First-principles data

Within PBE, SrHfSb2Se2 [P4mm] is found to have a lowest optical phonon frequency at Γ (imaginary shown as negative) of -59.25 cm^-1. Within PET-OMAD-S (machine-learned potential), Li₆PBi [P-6m2] (+1.5% biaxial strain parallel to (0001), zero out-of-plane strain) is found to have a lowest optical phonon frequency at Γ (imaginary shown as negative) of 74.85 cm^-1. Within MACE-MPA-0 (machine-learned potential), a two-dimensional crystal of Ga₂SeS (remark: without LO-TO splitting) is found to have a highest phonon wavenumber at q = 0 (without LO–TO splitting) of 305 cm^-1. Mn₄HgPb [P-6m2] (under biaxial strain of -1.2% in the (10-10) plane) was studied in PBEsol (remark: doubtful), where its strain energy equals 2.590 meV atom⁻¹. Within rev-vdW-DF2, Cd₄SeS₃ [P4/mmm] (remark: doubtful) is found to have an average DOS within approximately ±0.2 eV of the Fermi level of 0.080 states/eV per atom. Within MACE-MPA-0 (machine-learned potential), W₃Mo₅N₈ [P-6m2] (under biaxial strain of -1.5% in the (0001) plane) is found to have a strain energy of 13.72 meV atom⁻¹ and an average in-plane normal stress (+ tensile, − compressive) of -15.39 GPa. Within MACE-MPA-0 (machine-learned potential), NbW2Mo2 [Fmm2] (-0.75% biaxial strain in the (001) plane) is found to have a strain energy of 2.750 meV atom⁻¹ and an average in-plane normal stress (+ tensile, − compressive) of -3.655 GPa. Within WC, PbTiO3 [Pm-3m] (at 5 GPa) is found to have a hole eff. mass (directional harmonic avg.) of 0.403 mₑ. Within PBE+D3(BJ), BeCl2 [P-3m1] is found to have a density of 2.562 g/cm^3, a mean NN distance of 2.248 Å, a length of lattice vector a of 3.231 Å, a lattice constant c of 5.731 Å and a minimum pair distance r_min around Be sites of 2.248 Å. In experiments on BeCl2 (orthorhombic, Ibam), the density is 1.899 g/cm³ (298 K). Within AM05, BaSrNb₂O₆ [P4/mmm] is found to have a calculated VBM–CBM gap of 0.0 eV. AlTaSe₄ [P-6m2] was studied in PBE+rVV10L, where its calculated VBM–CBM gap equals 0.0 eV. Within HSEsol, Li4SrSe2I2 [P4/mmm] (+2% uniaxial strain along [110], other dimensions held) is found to have a calculated minimum direct band gap of 3.023 eV. Ru [Fm-3m] was studied in PBE, where its C44 equals 240.4 GPa, its isotropic Poisson ratio (VRH) equals 0.252, its longitudinal sound velocity v_l (polycrystalline) equals 6.731 km/s, its polycrystalline transverse sound velocity equals 3.878 km/s and its Debye characteristic temperature from elastic data equals 534.0 K. As measured, Ru (hcp, P63/mmc) has a Poisson's ratio of 0.25, a longitudinal speed of sound of 6530 m/s (293 K) and a transverse speed of sound of 3740 m/s. As measured, Ru (hexagonal, P63/mmc) has a Debye temperature of 600 K. Pd₂GeSi [Pmn2₁] (+1.5% [001] uniaxial strain) was studied in PBE, where its average DOS within approximately ±0.2 eV of the Fermi level equals 0.282 states/eV per atom, its strain energy equals 1.103 meV atom⁻¹ and its uniaxial stress (+ tensile, − compressive) equals 1.563 GPa. MnIO4 [Pnma] was studied in PBE+U, where its volume per atom equals 14 Å^3/atom. Within PET-OMat-S (machine-learned potential), Co₇Ge₂Si₂ [P3m1] (under biaxial strain of +1% in the (10-10) plane) is found to have a volume per atom of 12 Å^3/atom. Within PBE+D3, Hg₃PAs [P-6m2] is found to have a calculated VBM–CBM gap of 0.0 eV. ScCu₂GaO₄ [P-3m1] (under biaxial strain of -1.5% in the (0001) plane) was studied in MACE-MPA-0 (machine-learned potential) (remark: without LO-TO splitting), where its highest phonon wavenumber at q = 0 (without LO–TO splitting) equals 684 cm^-1. PbSi₅C₆ [P3m1] was studied in PBEsol, where its density equals 5.055 g/cm^3, its mean NN distance equals 1.903 Å, its length of lattice vector a equals 3.177 Å, its lattice constant c equals 15.77 Å and its avg. NN distance at the Pb site (4 neighbors) equals 2.161 Å. Within r²SCAN+D3(BJ), Al₂SeS [P-3m1] is found to have a volume per atom of 23 Å^3/atom. Within PBEsol, Cu4In3GaO8 [P2/m] is found to have a length of lattice vector a of 5.594 Å, a b lattice parameter of 3.222 Å, a lattice constant c of 11.52 Å, a density of 6.367 g/cm^3, a mean NN distance of 1.903 Å and an interaxial angle β in the conventional cell of 90.30 degrees. ScVSi₂ [Pmma] was studied in MACE-MPA-0 (machine-learned potential), where its formation enthalpy equals -0.4 eV atom⁻¹. Within rev-vdW-DF2, WMo₃Te₈ [Imm2] (uniaxial ε_[001] = +3.6%, ε_⊥ = 0) is found to have a calculated minimum direct band gap of 0.843 eV. LiCNS [P6₃mc] was studied in PBE, where its volume per atom equals 21 Å^3/atom. Within MACE-MPA-0 (machine-learned potential), Co [Cmcm] is found to have a volume per atom of 11 Å^3/atom. Measurements on Co (Fm-3m) find a volume of 11.13 Å³/atom (291 K, diffraction). Within LDA, MnCoAsBr [P3m1] (at 4 GPa) is found to have a magnetic moment per atom of 0.7 Bohr magnetons per atom. AuTlSe₂ [I-4m2] was studied in LAK, where its calculated VBM–CBM gap equals 0.0 eV. Within r2SCAN, CuAlCr₄S₈ [F-43m] (under biaxial strain of +1.5% in the (001) plane) is found to have a magnetic moment per atom of 0.9 Bohr magnetons per atom. Within PBE, Li₂CuCl₃ [P-3m1] is found to have an electron band mass of 0.43 mₑ. Within PBEsol, MgZnHf₂O₆ [R3] is found to have a volume per atom of 11 Å^3/atom. Within revPBE, TiNbC₂ [P4/mmm] (P = 1.5 GPa) is found to have an average DOS within approximately ±0.2 eV of the Fermi level of 0.326 states/eV per atom and an average Fermi velocity of 6.208 10⁵ m/s. B1 lanthanum monoantimonide (under biaxial strain of -1% in the (001) plane) was studied in vdW-DF2, where its volume per atom equals 38 Å^3/atom. Experiment gives unstrained LaSb (Fm-3m) a volume of 34.17 Å³/atom (diffraction).